Computed values

Crystal & Space group & Case & Functional & Remark & Result & experiment \\
\hline
Cd2Zn2Se3Te & C2 & Ga substituting for Zn, 12.5% Ga & rMS-RPBEl & - & calculated largest eigenvalue gap in the neighborhood of the Fermi level 0.854 eV; calculated occupied-unoccupied gap 0.000 eV & - \\
Hf3SnO8 & C2/m & neutral O vacancy (site 2 of 3), 36-atom cell & HLE16 & - & calculated largest eigenvalue gap in the neighborhood of the Fermi level 2.254 eV; calculated occupied-unoccupied gap 2.254 eV & - \\
BaSrCa$_2$Sb$_2$O & #107 & As$_{O}$, 1/5 substitution & hybrid DFT (HSE06) & - & calculated largest eigenvalue gap in the neighborhood of the Fermi level 1.027 eV; calculated occupied-unoccupied gap 0.000 eV & - \\
AsOF & #33 & - & HLE17 & - & calculated largest eigenvalue gap in the neighborhood of the Fermi level 4.996 eV; calculated occupied-unoccupied gap 4.996 eV & - \\
MgIn$_2$Po$_4$ & #82 & Cd$_{Mg}$, 1/5 substitution & DD-RSH-CAM & - & calculated largest eigenvalue gap in the neighborhood of the Fermi level 0.928 eV; calculated occupied-unoccupied gap 0.928 eV & - \\
β-zinc diphosphide & - & - & DSH+SOC & - & calculated largest eigenvalue gap in the neighborhood of the Fermi level 1.465 eV; calculated occupied-unoccupied gap 1.465 eV & band gap 1.6 eV (a direct gap, at an unstated temperature, from exciton absorption spectra) \\
Ba$_2$OTe & #129 & S$_{O}$, 1/8 substitution & DD-PBE0 & - & calculated largest eigenvalue gap in the neighborhood of the Fermi level 2.812 eV; calculated occupied-unoccupied gap 2.812 eV & undoped Ba2OTe (P4/nmm): optical gap 3.0 eV (approximate value) \\
CdHg$_5$S$_6$ & #1 & Va$_{Hg}^{0}$ (site 3 of 3), 24-atom supercell & HSE06+D3(BJ) & - & calculated largest eigenvalue gap in the neighborhood of the Fermi level 1.470 eV; calculated occupied-unoccupied gap 0.340 eV; net spin magnetic moment per cell 0.000 μB; largest local spin magnetic moment μ$_{spin}$ 0.168 μB & - \\
Cs$_2$SeF$_2$Cl$_4$ & #139 & Cl$_{i}^{0}$, 36-atom supercell & DFT-PBEsol & doubtful: the cell, or its vacuum, may be too small for this result & calculated largest eigenvalue gap in the neighborhood of the Fermi level 0.988 eV & - \\
NaPb26Se27 & Fm-3m & - & DFT (r2SCAN) & - & calculated largest eigenvalue gap in the neighborhood of the Fermi level 0.752 eV; calculated occupied-unoccupied gap 0.000 eV & - \\
Na2AcBiSe4 & P2/m & - & DD-RSH-CAM & - & calculated largest eigenvalue gap in the neighborhood of the Fermi level 2.253 eV; calculated occupied-unoccupied gap 2.253 eV & - \\
Al6Ge5 & R-3c & Ni substituting for Al, 1 in 24 & hybrid DFT (HSE06) & - & calculated largest eigenvalue gap in the neighborhood of the Fermi level 0.252 eV; calculated occupied-unoccupied gap 0.000 eV & - \\
ordered Si$_{0.5}$Ge$_{0.5}$O$_2$ & #65 & - & DFT-PBEsol & - & calculated largest eigenvalue gap in the neighborhood of the Fermi level 3.039 eV; calculated occupied-unoccupied gap 3.039 eV & - \\
YLuTa$_2$O$_8$ & #5 & F$_{O}$ (site 4 of 4), 6.25% F-doped & DFT-PBEsol & - & calculated largest eigenvalue gap in the neighborhood of the Fermi level 3.331 eV; calculated occupied-unoccupied gap 0.079 eV & - \\
Ga$_4$Al$_3$P$_3$As$_4$ & #8 & - & DFT-PBEsol & - & calculated largest eigenvalue gap in the neighborhood of the Fermi level 1.236 eV; calculated occupied-unoccupied gap 1.236 eV & - \\
Cu2CdSnTe4 & I-42m & Ca substituting for Cu, 1 in 8 & r2SCAN+rVV10 & - & calculated largest eigenvalue gap in the neighborhood of the Fermi level 0.468 eV; calculated occupied-unoccupied gap 0.000 eV & - \\
beta-BeH$_2$O$_2$ & - & B$_{Be}$, 1/8 substitution & hybrid DFT (HSE06) & - & calculated largest eigenvalue gap in the neighborhood of the Fermi level 6.563 eV; calculated occupied-unoccupied gap 0.000 eV & - \\
Lu$_3$Au$_3$Sb$_4$ & #220 & Sc$_{Lu}$, 1/12 substitution & hybrid DFT (HSE06) & - & calculated largest eigenvalue gap in the neighborhood of the Fermi level 0.964 eV; calculated occupied-unoccupied gap 0.964 eV & - \\
InAl3P3As & Cm & - & DD-r2SCANH & - & calculated largest eigenvalue gap in the neighborhood of the Fermi level 2.515 eV; calculated occupied-unoccupied gap 2.515 eV & - \\
Zn$_3$Se$_2$Te & #119 & - & DD-PBE0 & - & calculated largest eigenvalue gap in the neighborhood of the Fermi level 1.964 eV; calculated occupied-unoccupied gap 1.964 eV & - \\
SrLu2O4 & Cmcm & - & SCAN0 & - & calculated largest eigenvalue gap in the neighborhood of the Fermi level 5.741 eV; calculated occupied-unoccupied gap 5.741 eV & - \\
Na$_4$CoO$_4$ & #2 & Va$_{O}^{0}$ (site 3 of 4), 36-atom supercell & DFT-PBEsol & not the ground state & calculated largest eigenvalue gap in the neighborhood of the Fermi level 0.483 eV; calculated occupied-unoccupied gap 0.000 eV & - \\
InGa$_3$As$_2$Sb$_2$ & #5 & Cd$_{Ga}$ (site 2 of 2), 1/12 substitution & hybrid DFT (HSE06) & - & calculated largest eigenvalue gap in the neighborhood of the Fermi level 0.535 eV; calculated occupied-unoccupied gap 0.000 eV & - \\
In$_3$PAs$_2$ & #6 & - & DFT (r2SCAN) & - & calculated largest eigenvalue gap in the neighborhood of the Fermi level 0.356 eV; calculated occupied-unoccupied gap 0.356 eV & In3PAs2 (alloy, F-43m): band gap 0.7 eV (0 K, transmission edge and photoluminescence) \\